{"compound": "Ti3TcH4", "space_group": "P4/mmm", "method": "r²SCAN", "resistivity ρ at 300 K [micro-ohm cm]": 14.7}
{"compound": "RuLaGe", "space_group": "P4/nmm", "method": "r²SCAN", "resistivity ρ at 300 K [micro-ohm cm]": 69.6}
{"compound": "ordered Hf0.5Ti0.5Ga", "space_group": "P4/mmm", "method": "PBEsol", "resistivity ρ at 300 K [micro-ohm cm]": 19.9}
{"compound": "Cu2Sr", "space_group": "P6/mmm", "method": "r²SCAN", "resistivity ρ at 300 K [micro-ohm cm]": 7.7}
{"compound": "Ga8LaCa3", "space_group": "P6/mmm", "method": "r²SCAN", "resistivity ρ at 300 K [micro-ohm cm]": 46.4}
{"compound": "ScBi (scandium bismuthide)", "space_group": "P63/mmc", "method": "r²SCAN", "resistivity ρ at 300 K [micro-ohm cm]": 23.6}
{"compound": "Sc3AlN", "space_group": "Pm-3m", "method": "r²SCAN", "resistivity ρ at 300 K [micro-ohm cm]": 22.7, "expt.": "Sc3AlN (Pm-3m): resistivity = 41.2 μΩ cm (single crystal, film, 295 K)"}
{"compound": "SnAuTh", "space_group": "Imm2", "method": "PBEsol", "resistivity ρ at 300 K [micro-ohm cm]": 102.0}
{"compound": "ReZrSi", "space_group": "P-62m", "method": "PBEsol", "resistivity ρ at 300 K [micro-ohm cm]": 42.7}
{"compound": "AuRu2Ba2B2", "space_group": "I4/mmm", "method": "PBEsol", "resistivity ρ at 300 K [micro-ohm cm]": 87.9}
{"compound": "NiTi3Zr3Te2", "space_group": "P-62m", "method": "PBEsol", "resistivity ρ at 300 K [micro-ohm cm]": 64.2}
{"compound": "NiCuZn", "space_group": "P4mm", "method": "PBEsol", "resistivity ρ at 300 K [micro-ohm cm]": 4.1}